Computed values

- Lu$_{2}$SbSe$_{3}$I$_{3}$ (space group #8), gap: HSE06, wavelength: 589, thickness: 500: r2SCAN with independent particles and HSE06's gap, at long wavelengths n(0) (IPA) 2.62, long-wavelength birefringence in the independent-particle approximation 0.133
- MnHfO$_{3}$ (space group #161): PBE0 E$_{g}$ (PBE0) 5.36 eV
- Ba$_{3}$FeSbO$_{7}$ (space group #107): r2SCAN linear response, Monte Carlo Néel temperature from linear-response theory 295 K
- ZnH$_{2}$P$_{2}$O$_{5}$ (space group #80): PBE E$_{f}$ -1.52 eV per atom
- NaGaSe$_{2}$ (space group #33): PBE density ρ 3.70 g/cm3, ΔE vs. competing phases 8 meV atom⁻¹, E$_{coh}$ per atom 3.09 eV per atom
- Na$_{3}$Mn$_{4}$Sb$_{4}$ (space group #99): r²SCAN density ρ 4.45 g/cm3, ΔE vs. competing phases 64 meV atom⁻¹, E$_{coh}$ per atom 2.79 eV per atom, density of states at the Fermi level 0.35 per eV per atom
- K4PdSn4 (space group C2/c): r²SCAN volume 35.4 Å³ per atom
- NiV2S4 (space group Fd-3m): r²SCAN volume 16.7 Å³ per atom
- Fe2Ni6N (space group Fm-3m): phonons alone in PBEsol, with the spins held in order, at 300 K intrinsic (phonon-limited) resistivity ρ at 300 K 45.71 μΩ·cm, electron mean free path due to electron-phonon scattering at 300 K 13.9 nm
- TlLaMg$_{2}$O$_{5}$ (space group #63): r²SCAN magnetic moment 0.00 μ_B/atom
- BaGe$_{2}$As$_{2}$ (space group #105): HSE06 calculated E$_{gap}$ 0.70 eV
- pyrochlore Y$_{2}$Hf$_{2}$O$_{7}$: r²SCAN density ρ 7.51 g/cm3, ΔE vs. competing phases 34 meV atom⁻¹, E$_{coh}$ per atom 7.55 eV per atom
- GdMnO$_{4}$ (space group #129): r2SCAN+U calculated E$_{gap}$ 0.00 eV
- Cs$_{3}$AsCl$_{6}$ (space group #167): r²SCAN density ρ 2.99 g/cm3, ΔE vs. competing phases 25 meV atom⁻¹, E$_{coh}$ per atom 2.99 eV per atom
- Na$_{2}$MnCl$_{4}$ (space group #55): r2SCAN+U+rVV10 calculated min. direct gap 4.38 eV
- Cs$_{3}$MnBr$_{5}$ (space group #140): r2SCAN+rVV10 volume 38.4 Å³ per atom [experiment: volume = 39.83 Å³/atom (diffraction)]
- EuIrAgH$_{6}$ (space group #216): r²SCAN E$_{f}$ -0.41 eV per atom
- KCoS2 (space group I-42d): r²SCAN density ρ 3.02 g/cm3, ΔE vs. competing phases 49 meV atom⁻¹, E$_{coh}$ per atom 3.67 eV per atom, density of states at the Fermi level 0.07 per eV per atom
- LuOF (space group P-3m1), no spin: HSE06+D3 calculated E$_{gap}$ 6.51 eV
- KBaNbSe$_{4}$ (space group #11): PBE volume 34.9 Å³ per atom
- LiRuSn$_{4}$ (space group #140): r²SCAN volume 20.7 Å³ per atom [experiment: volume = 20.43 Å³/atom (diffraction)]
- Zr2TaC3 (space group P-3m1): PBE volume 12.4 Å³ per atom
- TlI (space group Cmcm): r2SCAN+rVV10 G-modulus 8 GPa, Young's modulus 22 GPa
- RuOF$_{3}$ (space group #5): r²SCAN largest altermagnetic band splitting 0.26 eV, mean altermagnetic spin-splitting energy ⟨ΔE⟩ 0.061 eV, energy gain of the most stable altermagnetic configuration over the lowest non-altermagnetic one 9.1 meV per magnetic atom